Calculated properties

formula  space group  case  functional  result  measured
Zr2OsPd2Cd2  I4/mmm  -  DFT-r2SCAN  bulk modulus K 119 GPa  -
Ga5IrSi3O15  P-1  -  DFT-HSE06  heat of formation -2.15 eV per atom  -
Sc5As4S2  C2/m  -  DFT-r2SCAN  total magnetic moment per atom 0.00 μ_B/atom  -
Sc4AlN3  P6_3/mmc  (10-10) slab  DFT-r2SCAN  WF 2.99 eV  -
CsLiZn2Al2Te6  C222_1  -  HSE06+D3  heat of formation -0.71 eV per atom  -
CoZn2Al4  Cmcm  -  DFT-r2SCAN  computed energy band gap 0.00 eV  -
CsTa9W4GaBi4  Pmmm  -  DFT-r2SCAN  mass density 13.01 g/cm3; E_hull (compound itself excluded from the hull) 107 meV atom⁻¹; cohesive energy 6.16 eV per atom; density of states at the Fermi level 0.28 per eV per atom  -
Ca3TeO6  R3  -  DFT-HSE06  computed direct gap Eg^dir 5.56 eV; computed Eg (with SOC) 5.26 eV  -
zircon-type ScVO4  -  -  DFT-HSE06  computed energy band gap 4.16 eV  optical gap 3.49 eV (77 K, lowest band of the luminescence excitation spectrum)
BiSe2  P-3m1  -  r2SCAN+rVV10  total magnetic moment per atom 0.00 μ_B/atom  -
Ta2WAu  P4/nmm  (001) slab  DFT-r2SCAN  r2SCAN molecular adsorption energy of H2O -0.25 eV  -
CsScSe2  R3m  -  the study of doping limits (r2SCAN, against HSE06's band edges)  E_pin(p-type) − E_VBM -0.20 eV; depth of the n-type pinning level below the bottom of the conduction band 0.28 eV; max(n-type doping limit below CBM, p-type doping limit above VBM) 0.28 eV  -